Experimentally, bulk HfNi2Sn (Heusler, Fm-3m) has a band gap of 0 eV (a metal, no gap).
Task: estimate the PBEsol+DMFT result for the (110) surface of full-Heusler HfNi2Sn in Fm-3m (4.4 Å film).
Answer: computed band gap 0.0 eV

Task: estimate the HSE result for InPd4Bi3 in Imm2.
Answer: computed band gap 0.0 eV

Task: estimate the vdW-DF result for LaZrCu in Cmcm.
Answer: computed band gap 0.0 eV

Task: estimate the HSE result for the (100) Ba2InO3Cl surface in P4/nmm (6.3 Å thick layer).
Answer: computed band gap 2.9 eV

Task: estimate the HSE result for the (010) FrPbBi surface in Imm2 (10.8 Å thick layer).
Answer: computed band gap 0.9 eV

Experiment gives CdAs2 (I4122) a band gap of 0.99 eV (300 K, optical absorption).
Task: estimate the HSE result for CdAs2 in P41212.
Answer: computed band gap 1.5 eV

In the lab, bulk BaPb3 (R-3m) shows a band gap of 0 eV (a metal, no gap).
Q: What does HSE12s give for the (0001) BaPb3 surface in R-3m (14.3 Å thick layer)?
A: The computed band gap is 0.0 eV.

Q: What does HISS give for a sheet of HfZrSe3Te in C2/m (2 layers)?
A: The computed band gap is 0.8 eV.

Q: What does r²SCAN give for the (100) GeSiCSn surface in Pmm2 (5.4 Å thick layer)?
A: The computed band gap is 0.0 eV.

Task: estimate the DFT-LDA result for a 2D slab of Mo3S2SeTe3 in Cm (1-layer).
Answer: computed band gap 1.3 eV

Task: estimate the r²SCANh result for BaZnO2 in P3_121.
Answer: computed band gap 3.7 eV

Experiment gives EuCo2Si2 (I4/mmm) a band gap of 0 eV (a metal, no gap).
Task: estimate the HSE12 result for EuCo2Si2 in I4/mmm.
Answer: computed band gap 0.0 eV

Task: estimate the HISS result for the (100) PbSnSe2 surface in P4/nmm (4.4 Å thick layer).
Answer: computed band gap 2.0 eV

Q: What does QSGW give for ordered Ge0.75Si0.25O2 in P2/m?
A: The computed band gap is 6.2 eV.

Task: estimate the HSE12 result for Al5Ga3As6Sb2 in Cm.
Answer: computed band gap 1.3 eV

Task: estimate the r²SCAN result for Cs3Ag3As2 in R-3m.
Answer: computed band gap 1.7 eV

Task: estimate the HSE result for the (11-20) Cd2Hg3S2Te3 surface in R3m (4.4 Å thick layer).
Answer: computed band gap 2.3 eV

Q: What does PBEsol+D3 give for Cs4Mg2SnSi in Amm2?
A: The computed band gap is 0.3 eV.

Task: estimate the GGA-PBEsol result for a (10-10) film of Sc3Pt2Ga3 (about 12 Å thick (on the ordered crystal's own axes), with Ni for the outermost Pt).
Answer: computed band gap 0.0 eV

Task: estimate the MVS result for CoPt2Ni in I4/mmm.
Answer: computed band gap 0.0 eV

In experiments on bulk CuAlSe2 (chalcopyrite, I-42d), the band gap is 2.67 eV.
Q: What does GGA-PBEsol give for the (101) CuAlSe2 surface in P4_2/m (8.3 Å thick layer)?
A: The computed band gap is 1.8 eV.

Task: estimate the r²SCAN+SOC result for the (100) Zn3Se2Te surface in I-4m2 (6.1 Å thick layer).
Answer: computed band gap 2.0 eV

Q: What does HSEsol give for the (001) surface of TiIn in Pmma (10.2 Å film)?
A: The computed band gap is 0.0 eV.

In the lab, bulk GaTe (layered, C2/m) shows a band gap of 1.66 eV (300 K).
Q: What does DFT-LDA give for the (001) rock-salt GaTe surface in Fm-3m (14.5 Å thick layer)?
A: The computed band gap is 0.0 eV.

Q: What does HSE give for the (11-20) surface of RbK2I3 in P-3m1 (12.6 Å film)?
A: The computed band gap is 4.3 eV.

Q: What does GFN1-xTB (tight binding) give for ordered ZrSe0.5S0.5 in Imma (remark: doubtful: it relaxed to a cell whose proportions differ from the given one's by over 8%)?
A: The computed band gap is 0.0 eV.

Q: What does r²SCAN+SOC give for the (100) BaPd2Ga surface in Pmmn (8.7 Å thick layer)?
A: The computed band gap is 0.0 eV.

Task: estimate the HSE result for the (100) PtCu2Al surface in I-4m2 (7.5 Å thick layer).
Answer: computed band gap 0.0 eV

Task: estimate the HSE result for the (100) Zr3Ga5 surface in Cmcm (8.8 Å thick layer).
Answer: computed band gap 0.0 eV

Task: estimate the HSE result for the (010) Ga4N3As surface in Cm (6.7 Å thick layer).
Answer: computed band gap 2.0 eV

Q: What does r²SCAN+SOC give for the (110) surface of RhPd8 in I4/mmm (17.4 Å film)?
A: The computed band gap is 0.0 eV.

Q: What does HSE give for the (11-20) surface of Au2AgZn in R-3m (5.8 Å film)?
A: The computed band gap is 0.0 eV.